Calculated properties

Zr3PdPt2Zn3In3 [Imm2], at 20 GPa by PET-OMAD-S (machine-learned potential) → cell volume per atom 15.6 Å^3/atom
LiMgAuSe2 [Pccm] by PBEsol → cell volume per atom 21.6 Å^3/atom
Sn2Ge4SiC [Fmm2] by WC → cell volume per atom 21.8 Å^3/atom
Se [Cmcm] by vdW-DF → cell volume per atom 35.2 Å^3/atom; vs measured: Se (P21/c): volume 30.28 Å³/atom (diffraction)
PdPt2Se6 [R-3] by rVV10 → cell volume per atom 21.5 Å^3/atom
YTiZr [P3m1] by LDA → cell volume per atom 21.7 Å^3/atom
NaScO2 [P63/mmc] by r²SCAN → cell volume per atom 11.8 Å^3/atom; vs measured: NaScO2 (R-3m): volume 11.77 Å³/atom (diffraction)
SiGe [R3] by GAM → cell volume per atom 20.3 Å^3/atom
In2Ga4AlP7 [Imm2], +1% uniaxial strain along [100] by GFN1-xTB (tight binding) → cell volume per atom 23.2 Å^3/atom
Cs2HgGeSe4 [I-4] by PET-OMAD-S (machine-learned potential) → cell volume per atom 33.4 Å^3/atom
CaHf2Ir2 [I4/mmm] by PBEsol → cell volume per atom 21.5 Å^3/atom
YZr2Al [P4/mmm] by PBEsol → cell volume per atom 21.8 Å^3/atom
SrYZn [P4/nmm] by PBEsol → cell volume per atom 30.9 Å^3/atom
B4N3P [Cm], -0.5% biaxial strain in the (001) plane by r²SCAN → cell volume per atom 7.2 Å^3/atom
Li2TiN2 [P-3m1], -1.2% uniaxial strain along [1-100] by PET-MAD-S 1.6+D3(BJ) (machine-learned potential) → cell volume per atom 8.5 Å^3/atom
Cu2ZrAs2 [P-3m1] by LDA → cell volume per atom 16.4 Å^3/atom